First-principles data

Task: estimate the PW91 result for ZrHf3O8 (zirconium hafnium oxide) (Cm, no. 8).
Answer: m_e* 0.62 m₀

Task: estimate the revTPSS result for TiSiGe (C2/m, no. 12) (remark: doubtful: the result may have an error that comes from the set-up or the analysis).
Answer: volume per atom 14.5 Å³/atom

Q: What does r2SCAN meta-GGA give for L12 Pt3Ga (Pm-3m, no. 221) (remark: doubtful)?
A: The average band velocity magnitude at E_F is 3.684 10⁵ m/s.

Task: estimate the DFT (PBEsol) result for rhombohedral BiFeO3 (R3c, no. 161) (under uniaxial strain of -2% in the [1-100] direction).
Answer: average lateral strain 0.848 %

Task: estimate the DFT (PBE) result for Sr2SnTiO6 (Amm2).
Answer: calculated density 5.524 g/cm³, mean nearest-neighbor separation 2.099 Å, unit-cell edge length a 7.997 Å and unit-cell edge length b 5.721 Å

Q: What does DFT (PBE) give for HfZrO4 (hafnium zirconium oxide) (P-4m2, no. 115) (+2.4% isotropic strain within the (001) plane)?
A: The volume per atom is 11.9 Å³/atom.

Task: estimate the rigid-ion Morse (force field) result for B4 MgO (+1.5% isotropic strain within the (11-20) plane).
Answer: volume per atom 12.2 Å³/atom
When unstrained MgO (Fm-3m) is measured, the volume is 9.34 Å³/atom (diffraction).

Q: What does r²SCAN+rVV10 give for Ga2SSe2 (P3m1, no. 156) (pressurized to 3 GPa)?
A: The calculated bandgap is 0.00 eV.

Q: What does r2SCAN meta-GGA give for B20 RuGe (P213)?
A: The unit-cell edge length a is 4.857 Å, the calculated density is 10.07 g/cm³, the mean nearest-neighbor separation is 2.451 Å, the distance from ruthenium to the closest atom in its first coordination shell is 2.451 Å and the largest Ru–ligand distance in the first coordination shell is 2.475 Å.
Experimentally, it has a = 4.85 Å (cubic).

Task: estimate the PET-OMAD-S (machine-learned potential) result for TaNbC2 (tantalum niobium carbide) (R-3m, no. 166) (under uniaxial strain of -1.5% in the [1-100] direction).
Answer: volume per atom 10.9 Å³/atom

Task: estimate the GLLB-SC result for Ti2N2O (Cmc21, no. 36) (+1.5% isotropic strain within the (010) plane).
Answer: m_e* 1.10 m₀

Task: estimate the DFT (PBE) result for GaAlN2 (gallium aluminum nitride) (Pmn21, no. 31) (+0.8% isotropic strain within the (001) plane).
Answer: m_e* 0.24 m₀

Q: What does r2SCAN meta-GGA give for Ga3As2Bi (I-4m2, no. 119)?
A: The volume per atom is 25.6 Å³/atom.

Q: What does SCAN give for MnGeO3 ilmenite?
A: The total magnetic moment per atom is 0.00 μB/atom.

Q: What does PBE0 give for Cs6OBr4 (R-3c) (-2.25% biaxial strain in the (10-10) plane)?
A: The calculated bandgap is 3.85 eV.

Task: estimate the r2SCAN meta-GGA result for Sn2Ge3Si3 (Pm).
Answer: volume per atom 24.6 Å³/atom